First-principles data

rhombohedral In2GaAlO6 [R3] was studied in PBE+D3(BJ), where its formation energy from the elements equals -1.98 eV/atom.

BC2As [Pmm2] (+1% biaxial strain in the (100) plane) was studied in PBE, where its N(E) within ~0.2 eV of EF equals 0.019 states/eV per atom.

Pb4C3Ge [Cm] was studied in PBEsol, where its N(E) within ~0.2 eV of EF equals 0.357 states/eV per atom.

Within PET-OMat-S (machine-learned potential), trigonal HfZr2CN2 [P3m1] is found to have an atomic volume of 12.3 Å3/atom.

cubic Pt3Ag [Pm-3m] was studied in LDA (remark: doubtful), where its N(E) within ~0.2 eV of EF equals 0.887 states/eV per atom.

Within LAK, hexagonal FeSb (iron monoantimonide) [P6_3/mmc] (FM ordering) is found to have a N(E) within ~0.4 eV of EF of 0.954 states/eV per atom, a spin polarization near the Fermi level of -59.95 % and a largest single-site spin moment (m_max) of 2.314 μB.

orthorhombic Pb2ZrSnO6 [Pmm2] was studied in PBE, where its conduction-band effective mass equals 0.37 m_e.

Within SCAN, Mn6PtAl2 [P-62m] (remark: doubtful) is found to have a formation energy from the elements of 0.22 eV/atom.

Within PBEsol, rhombohedral LiAlSn2O6 [R3] is found to have a conduction-band effective mass of 0.30 m_e.

matlockite-type SrFCl [P4/nmm] was studied in PBE, where its atomic volume equals 20.5 Å3/atom. In experiments on it, the volume is 19.74 Å³/atom (diffraction).

rhombohedral ordered AlAs0.2Sb0.8 [R3m] was studied in PET-OMAD-S (machine-learned potential), where its stiffness matrix element C44 equals 26.31 GPa, its Poisson's ratio (Hill) equals 0.267, its theoretical Vickers hardness (Hv, empirical model) equals 4.464 GPa, its polycrystalline longitudinal elastic wave velocity vl equals 4.729 km s⁻¹, its transverse acoustic velocity vT in polycrystalline form equals 2.667 km s⁻¹ and its Debye temperature from elastic constants equals 291.4 K.

Within PBE, CdZnO2 [P3m1] is found to have a lowest Γ-point phonon frequency excluding acoustic modes (imaginary reported as negative) of 66.66 cm^-1.